Computed values

Task: estimate the TM result for Ti₂GaN (titanium gallium nitride) (R3̄m).
Answer: volume per atom 12.9 A^3/atom

Task: estimate the OFR2 result for Zr2SbS (R3m).
Answer: volume per atom 20.5 A^3/atom

Task: estimate the PET-OMAD-S (machine-learned potential) result for CdInSbSe (R3m).
Answer: volume per atom 31.5 A^3/atom

Task: estimate the DFT (PBEsol) result for H₆Hf₂Te₃Ti (Cm).
Answer: volume per atom 12.8 A^3/atom

Q: What does MACE-MPA-0 (machine-learned potential) give for ordered Cs₀.₂₅K₀.₇₅Cl (Cmmm)?
A: The volume per atom is 35.5 A^3/atom.

Q: What does BLYP give for the Ir-Au-Cu compound IrAuCu₂ (R3m)?
A: The volume per atom is 15.1 A^3/atom.

Q: What does N12 give for GeH₃Rb (P2₁/m)?
A: The volume per atom is 19.0 A^3/atom.

Task: estimate the HSE06 hybrid DFT result for GaScInN₃ (gallium scandium indium nitride) (P2/m).
Answer: volume per atom 11.1 A^3/atom

Task: estimate the PBEsol+D3(BJ) result for Mg₃S₂Se (Immm).
Answer: volume per atom 17.6 A^3/atom

Q: What does r2SCAN meta-GGA give for AlB₃N₃Sb (Cm)?
A: The volume per atom is 12.4 A^3/atom.

Q: What does HSE06 hybrid DFT give for the In-Sn compound InSn₃ (I4/mmm)?
A: The volume per atom is 27.1 A^3/atom.

Q: What does SCAN+rVV10 give for GeMg₂O₆Ti (C2/m)?
A: The volume per atom is 9.3 A^3/atom.

Task: estimate the r2SCAN+SOC result for BaGa₂In₂Mg₄Sr (Amm2).
Answer: volume per atom 26.9 A^3/atom

Task: estimate the r2SCAN meta-GGA result for Mg₂CdHgSe₄ (magnesium cadmium mercury selenide) (Pm).
Answer: volume per atom 28.9 A^3/atom

Q: What does PET-OMAD-S (machine-learned potential) give for Ru2CuAl (P4/mmm)?
A: The volume per atom is 12.8 A^3/atom.

Q: What does DFT (PBEsol) give for Sr6S5Se (C2/m) (+1.5% biaxial strain in the (001) plane)?
A: The volume per atom is 27.6 A^3/atom.

Task: estimate the r2SCAN meta-GGA result for Cu₂SSc₂Te₃ (C2) (under biaxial strain of +1% in the (100) plane).
Answer: volume per atom 23.7 A^3/atom

Task: estimate the PET-OMat-S (machine-learned potential) result for LiIrBi₂O₆ (lithium iridium bismuth oxide) (R3) (under biaxial strain of -2.4% in the (112̄0) plane).
Answer: volume per atom 12.8 A^3/atom

Task: estimate the HSE12 result for TiNbRu2 (P4/mmm).
Answer: volume per atom 14.8 A^3/atom

Task: estimate the PET-OMat-S (machine-learned potential) result for TiV2 (Cmmm).
Answer: volume per atom 14.7 A^3/atom

Experimentally, OSZr (P213) has a volume of 15.40 Å³/atom (diffraction).
Task: estimate the PET-OMAD-S (machine-learned potential) result for PbFCl-type OSZr.
Answer: volume per atom 13.4 A^3/atom

Task: estimate the r2SCAN meta-GGA result for HfPdNi₂Ge₂ (hafnium palladium nickel germanide) (P4mm) (under biaxial strain of +3% in the (001) plane).
Answer: volume per atom 15.0 A^3/atom

Q: What does DFT (PBEsol) give for InGa₂N₃ (indium gallium nitride) (Imm2) (under biaxial strain of +1% in the (100) plane)?
A: The volume per atom is 12.8 A^3/atom.

Q: What does vdW-DF-cx give for Pt₃B (platinum boride) (P6₃22)?
A: The volume per atom is 13.6 A^3/atom.